Calculated properties

crystal  symmetry  system  theory  remark  result  observed
Cs₂CdF₄  I4/mmm, no. 139  -  hybrid DFT (HSE06)  -  calculated energy gap 6.01 eV  -
orthorhombic tridymite (SiO₂)  C222₁, no. 20  -  DFT (PBEsol)  -  volume 15.3 Å³ per atom  volume 15.08 Å³/atom (diffraction)
Sr₂LaRuO₆  R3̄, no. 148  neutral lanthanum-on-strontium antisite defect, 30-atom supercell, referenced to the pure elements  MACE-MPA-0 (machine-learned potential)  not the ground state  formation energy E_f -1.83 eV  -
NbSe₂  P6₃/mmc, no. 194  -  PBE+D3(BJ)  -  N(E) within ~0.2 eV of EF 0.855 states/eV per atom  -